PBE0 run on 1:2 ordered perovskite Ta2MgBa3O9, at the r2SCAN geometry finished: computed energy band gap = 5.64 eV
HSEsol run on chalcopyrite AlCuTe2 finished: unit-cell parameter a = 6.006 angstrom, c = 11.895 angstrom; vs experiment: a = 5.976, c = 11.8 Å (chalcopyrite, 298 K)
r2SCAN meta-GGA run on orthorhombic Sn3HgCs2S8 (space group P212121) finished: binding energy per atom relative to free atoms = 3.24 eV/atom
AM05 run on tetragonal TbB4 (space group P4/mbm) finished: unit-cell parameter a = 7.067 angstrom, c = 3.993 angstrom; vs experiment: a = 7.119, c = 4.029 Å (tetragonal)
r2SCANh run on rhombohedral ReCl3 (space group R-3m) finished: unit-cell parameter a = 10.252 angstrom, c = 21.837 angstrom; vs experiment: a = 10.33, c = 20.36 Å (diffraction)
BLYP run on C15 Fe2Y (space group Fd-3m) finished: μ_spin(Y) = 0.30 Bohr magnetons, μ_spin(Fe) = 1.99 Bohr magnetons; vs experiment: ordered moment = 1.77 μB (cubic, for Fe, from net magnetization and neutron Y moment)
HSE06 hybrid DFT run on blue vitriol (CuSO4·5H2O) finished: unit-cell parameter a = 5.961 angstrom, b lattice parameter = 6.052 angstrom, c = 11.062 angstrom, angle between the b and c axes = 77.77 °, beta = 82.21 °, γ = 73.18 °; vs experiment: a = 5.968, b = 6.096, c = 10.637 Å (single crystal, 100 K, single-crystal X-ray diffraction, on the paper's own axes)
optB86b-vdW run on tetragonal Ta2Mn3O8 (space group I41/a) finished: enthalpy of formation = -2.31 eV/atom
DFT (PBEsol) run on aragonite-type PbCO3 finished: V/N = 13.3 Å^3/atom; vs experiment: volume = 13.50 Å³/atom (diffraction)
r2SCAN meta-GGA run on Zr2La2O7 pyrochlore finished: binding energy per atom relative to free atoms = 7.35 eV/atom
vdW-DF2 run on trigonal Pb5Ge3O11 (space group P3) finished: C33 = 75.5 GPa, C44 = 17.8 GPa, C66 = 19.6 GPa; vs experiment: C33 = 93 GPa (298 K, ultrasonic pulse superposition), C44 = 22.3 GPa (298 K, ultrasonic), C66 = 21.3 GPa (298 K, ultrasonic pulse superposition)
PBE0 run on orthorhombic BaNaP3O9 (space group P212121) finished: V/N = 14.4 Å^3/atom; vs experiment: volume = 14.02 Å³/atom (diffraction)
PBEsol, at 300 K with vibrations, on the crystal relaxed again in that run on Pd (space group Fm-3m) finished: V/N = 14.7 Å^3/atom; vs experiment: volume = 14.75 Å³/atom (diffraction)
r2SCAN meta-GGA run on Cr2Ca3Si3O12 garnet finished: computed smallest valence-to-conduction band separation at the same k-point = 3.39 eV
PBE0 run on K4Ge(P2S6)2 (space group C2/c), on the r2SCAN+rVV10 structure finished: computed energy band gap = 3.88 eV; vs experiment: K4Ge(P2S6)2 (monoclinic): band gap = 3.0 eV (single crystal)
PBE0 run on trigonal CsNO3 finished: V/N = 18.5 Å^3/atom; vs experiment: volume = 18.00 Å³/atom (diffraction)